Computed values

When PtHfS4 (P3m1, No. 156) is calculated with rev-vdW-DF2, the formation energy is -1.09 eV/atom.
We ran LDA on CdCl2-type nickel dichloride (remark: doubtful) and found that its mean electron effective mass is 1.07 m_e.
When chromium monoselenide (P63/mmc, No. 194) is calculated with PBEsol, the volume is 16.2 Å³/atom. Experiment gives it a volume of 17.97 Å³/atom (diffraction).
When Sn2GeSiO8 (P2/m) (+1.5% biaxial strain in the (001) plane) is calculated with PBE, the longest distance from Si to its first shell of neighbours is 1.922 Å and the strain normal to the (001) plane is -1.649 %.
We ran EAM (force field) on Al2PtTi (Fm-3m, No. 225) and found that its volume is 16.6 Å³/atom.
When Ni6CoMn (P4/mmm, No. 123) is calculated with r2SCAN (remark: doubtful: it includes the strain energy of another functional's geometry), the formation energy is -0.10 eV/atom.
We ran PBE on GaAlAs2 (Cm) and found that its volume is 23.6 Å³/atom.
When B2 KCl (Pm-3m) is calculated with r2SCAN (remark: doubtful: it includes the strain energy of another functional's geometry), the energy relative to the rocksalt structure is 51.20 meV/atom.
We ran PBE on In2IrLi (Fm-3m, No. 225) and found that its density of states within about 0.2 eV of the Fermi level is 0.359 states/eV per atom and its mean Fermi velocity is 9.041 10⁵ m/s.
We ran PBE on NiPtCoFe (Pmmm, No. 47) (ε_biax = -1.6% in the (001) plane) and found that its longest distance from Pt to its first shell of neighbours is 2.617 Å and its strain normal to the (001) plane is 1.601 %.
We ran PBE on Co6LuGe6 (P6/mmm, No. 191) and found that its net magnetic moment is 0.00 μB/atom.
We ran r2SCAN on CdHgCa4Li2 (R-3m, No. 166) (remark: doubtful: it includes the strain energy of another functional's geometry) and found that its formation energy is -0.26 eV/atom.
When Ga5PAs4 (R3m) (+1.5% biaxial strain in the (0001) plane, other dimensions held) is calculated with HSE03, the calculated smallest direct gap is 1.129 eV. As measured, GaP0.2As0.8 (alloy, F-43m) has a band gap of 1.67 eV (polycrystal, 1e+17 carriers per cm³, 300 K, direct, electroreflectance).
We ran PBEsol on GaScB2N4 (P-42m, No. 111) (ε_[110] = +1.6%, uniaxial) and found that its mean electron effective mass is 1.04 m_e.
When rock-salt SrO (Fm-3m) is calculated with PBEsol, the density is 5.119 g/cm³, the mean distance to the nearest neighbour is 2.562 Å, the lattice constant a is 5.123 Å and the shortest distance from Sr to another atom is 2.562 Å. As measured, it has a density of 4.99 g/cm³ (cubic, single crystal, 300 K) and a = 5.16 Å (cubic).
When NbTa7C2N2 (Pm, No. 6) ((010) plane strained biaxially by -3.6%, remaining dimensions unchanged) is calculated with r2SCAN+SOC, the density of states within about 0.4 eV of the Fermi level is 0.335 states/eV per atom.